Computed values

According to r2SCAN meta-GGA, Ti$_{2}$GaSb$_{3}$ (No. 115) has a Fermi velocity of 4.85 10⁵ m/s.

According to r2SCAN+rVV10, InTeI (R3m) has a mean atomic volume of 39.4 A^3/atom. As measured, InTeI (P21/c) has a volume of 38.96 Å³/atom (diffraction).

According to r2SCAN meta-GGA, ScIn (P4/mmm) has a formation energy from the elements of -0.56 eV/atom.

At the HSE06 hybrid DFT level, Lu$_{2}$O$_{2}$IBr (No. 25) shows a theoretical smallest direct gap of 4.38 eV.

According to r2SCAN meta-GGA, Ag3Ta3O6(BO3)2 (P-62m) has a high-frequency dielectric constant of 4.58, a wavenumber of the softest optical phonon of -60 cm^-1 and a highest zone-centre phonon wavenumber with the longitudinal-optical (LO) correction of 1424 cm^-1.

At the PBEsol, Reuss's bound at 300 K level, Li$_{2}$AgBr$_{3}$ (No. 164) shows a Reuss lower bound on the bulk modulus at T = 300 K from GGA-PBEsol of 28 GPa.

According to r2SCAN meta-GGA, Au$_{2}$Al (No. 62) has a solar absorptivity of a planar surface of 31 %, a LSPR quality factor −ε′/ε″ (λ = 300 nm) of 0.71, a reflectance R at λ = 300 nm of 55 % and a visible light transmittance of a film 10 nm thick of 17 %.

At the r2SCAN meta-GGA level, B20 CoSi (P213) shows a smallest principal plasma frequency of 0.88 eV, a largest principal value of the plasma frequency tensor of 0.88 eV, an rms group velocity of electrons at the Fermi energy of 1.49 10⁵ m/s, a ρλ of 114.2 10⁻¹⁶ Ω m², a best-axis ρλ product of 114.2 10⁻¹⁶ Ω m² and a ρλ along the worst axis of 114.2 10⁻¹⁶ Ω m².

At the HSE06 hybrid DFT level, Li$_{2}$WO$_{4}$ (No. 14) shows a theoretical smallest direct gap of 4.93 eV.

According to DFT (PBEsol), Tl$_{3}$Ag$_{2}$Te$_{6}$ (No. 139) has a ρ of 7.92 g/cc and a total DOS at the Fermi energy of 0.39 per eV per atom.

At the a learned potential, on a structure that the potential relaxed and DFT didn't level, ScTaO$_{3}$F$_{2}$ (No. 7) shows a volume after relaxation with a machine-learning interatomic potential instead of DFT of 12.91 A^3/atom, an E$_{f}$ (MLIP energy and geometry, not DFT-relaxed) of -3.610 eV/atom and a MLIP energy above competing phases (MLIP-relaxed structure, no DFT relaxation) of 57 meV per atom.

According to r2SCAN meta-GGA, Zr$_{3}$V$_{2}$Sn$_{3}$B (No. 193) has a formation energy from the elements of -0.59 eV/atom.

At the rev-vdW-DF2 level, NaH2Se(SeH) (P21) shows a formation energy from the elements of -0.23 eV/atom.

At the HSE06 hybrid DFT level, BaTeO$_{3}$ (No. 160) shows a theoretical smallest direct gap of 2.85 eV. In experiments on BaTeO3 (P21/m), the smallest direct gap is 3.8 eV (powder, diffuse reflectance).

At the r2SCAN meta-GGA level, Cd$_{2}$SiF$_{6}$ (No. 160) shows a mean atomic volume of 18.4 A^3/atom.

According to DFT (PBEsol), BaRu$_{2}$Ga$_{2}$ (No. 70) has a ρ of 7.73 g/cc and a total DOS at the Fermi energy of 0.86 per eV per atom.